Calculated properties

## Sr2IrGa2 [C2/m], (010) surface plane, film 4.3 angstroms in thickness
HISS results
computed band gap: 0.0 eV

## RbScTe2 [P63/mmc]
DFT-LDA results
computed band gap: 0.8 eV

## Pd2PtGe2 [Cmc2_1], (100) surface plane, film 5.7 angstroms in thickness
HSE06 hybrid DFT results
computed band gap: 0.0 eV

## ZrInAl2 [I-4m2]
r²SCAN-L results
computed band gap: 0.0 eV

## Sn2PtS6 [C2/m]
GW (G0W0@r²SCAN) results
computed band gap: 2.2 eV

## Ru2Co4NiPtAl8 [I4/mmm]
DFT (PBEsol) results
computed band gap: 0.0 eV

## ordered In0.6Ga0.4Te0.6Se0.4 [I4/mmm], (100) surface plane, film 6.2 angstroms in thickness
HSE06 hybrid DFT results
computed band gap: 0.0 eV

## Ta5Mo [Cmmm], (010) surface plane, film 6.9 angstroms in thickness
r2SCAN meta-GGA results
computed band gap: 0.0 eV

## Hg3ZnSeTe3 [Pmm2]
PBEsol+U results
computed band gap: 0.0 eV

## TiTe2 [P6_3mc], atomically thin sheet, 4-layer
HSE06+D3(BJ) results
computed band gap: 0.0 eV
experimental value: bulk TiTe2 (P-3m1): band gap = 0 eV (metallic, no gap)

## RhSn2 [I4/mcm], (101) surface plane, film 4.2 angstroms in thickness
HISS results
computed band gap: 0.0 eV
experimental value: bulk RhSn2 (C16, I4/mcm): band gap = 0 eV (a metal, no gap)

## MgTlO6I [P312], (11-20) surface plane, film 10.4 angstroms in thickness
HSE06 hybrid DFT results
computed band gap: 2.1 eV

## ordered Mg0.4Cd0.6S0.2Te0.8 [Cm], (010) surface plane, film 9.0 angstroms in thickness
HISS+SOC results
computed band gap: 2.8 eV

## Ta5Nb2Co6 [R-3m], (10-11) surface plane, film 12.6 angstroms in thickness
HSE03 results
computed band gap: 0.0 eV

## ordered In0.4Ga0.4Al0.2Sb [I-4m2]
r²SCAN+D3(BJ) results
computed band gap: 0.4 eV

## Sc2S3 [Fddd], (010) surface plane, film 10.3 angstroms in thickness
HISS results
computed band gap: 2.6 eV
experimental value: Sc2S3 (Fddd): optical gap = 2.53 eV (at an unstated temperature, by diffuse reflectance, on a powder)

## PtNiF2 [R-3m], (11-20) surface plane, film 7.0 angstroms in thickness
HSE06 hybrid DFT results
remark: doubtful
computed band gap: 0.5 eV

## Ti2Te2P [R-3m]
r²SCAN+D3(BJ) results
computed band gap: 0.0 eV
experimental value: band gap = 0 eV (rhombohedral tetradymite type, metallic, no gap)

## CrPd8 [I4/mmm], (100) surface, 16.4 Å film
HSE06 hybrid DFT results
remark: not the ground state
computed band gap: 0.0 eV

## Pb3O4 [Pbam], (100) surface, 6.8 Å film
r2SCAN meta-GGA results
computed band gap: 2.1 eV
experimental value: bulk Pb3O4 (P42/mbc): band gap = 2.1 eV (powder, optical)

## BaYCuSe3 [P2_1/m]
HSE06 hybrid DFT results
computed band gap: 1.5 eV

## CuHg2BS4 [I-4], (100) surface plane, film 10.9 angstroms in thickness
HSE06 hybrid DFT results
computed band gap: 1.3 eV

## YI3 [R-3], atomically thin sheet, 2-layer
HSE12s results
computed band gap: 4.0 eV

## ScZr2Au6 [C2/m], (010) surface, 7.7 Å film
HISS results
computed band gap: 0.0 eV